Calculations on palmierite-type strontium orthovanadate with HSE06 yield a computed Eg^dir of 5.58 eV, a mass per unit volume of 4.46 g cm⁻³ and an energy relative to competing phases of -70 meV/atom. Measurements on it find a band gap of 3.45 eV (powder, 295 K, UV-visible diffuse reflectance). Calculations on CdGaSSb [R3m] with HSE06, on the structure from r2SCANh yield an ion-clamped dielectric constant from the HSE06 hybrid functional of 8.56. With r2SCAN, we obtain for Ca4Au5Ge3 [P-6m2] a ⟨ε2^inter⟩ (λ = 800–2500 nm) of 26.5, an average 700–1350 nm optical absorption per particle volume for a small spherical nanoparticle in water of 5.83 μm² per μm³ and an average 400–700 nm optical absorption per particle volume for a small spherical nanoparticle in water of 22.0 μm² per μm³. With r2SCAN, we obtain for YbPb [P4/mmm] a magnetization M of 0.0 μ_B/atom. With r2SCANh, we obtain for BaCa₃O₁₂Ti₄ [P4/mmm] a volume of 12 Å³ per atom. Calculations on Pt2Mo-type MoNi₂ with r2SCAN+rVV10, from the Fermi surface yield a mean plasma frequency of 5.45 eV. Calculations on Mg2CdSe3 [Cmc21] (wavelength: 470, thickness: 500, diameter: 20, bias: 1.2, gap: HSE06, bands: semilocal) with AMSET (on r2SCAN's bands) yield an electron mobility (μe) in the PD of 156.0 cm2/V·s and a μp in the photodiode of 9.6 cm2/V·s. With HSE06+D3, we obtain for InSe₃ [P1] a magnetization M of 0.0 μ_B/atom. With the Bethe-Salpeter equation for an X-ray absorption spectrum (on r2SCAN's bands), we obtain for beta-Si3N4 [P63/m] (remark: at one of N's 2 sites) a N K-edge XANES first-peak cross section (BSE) of 3.11 Mb. With G0W0@r2SCAN, we obtain for CuGeLi [P6̄m2] a hot-electron lifetime at 2 eV (G0W0) of 12.8 fs, an electron IMFP at 2 eV (G0W0) of 11.9 nm, an electron IMFP at 5 eV (G0W0) of 2.5 nm, a τh at 2 eV (G₀W₀) of 9.0 fs and an inelastic scattering length of holes at 2 eV in the G0W0 approximation of 5.0 nm. Calculations on RhAsS [P213] with r2SCAN+rVV10 yield a formation energy from the elements of -0.8 eV atom⁻¹. Calculations on AlAu [Pnma] with r2SCAN yield a formation energy from the elements of -0.4 eV atom⁻¹. Measurements on AlAu (phase not stated) find a formation enthalpy of -77.4 kJ/mol (assumed ordered).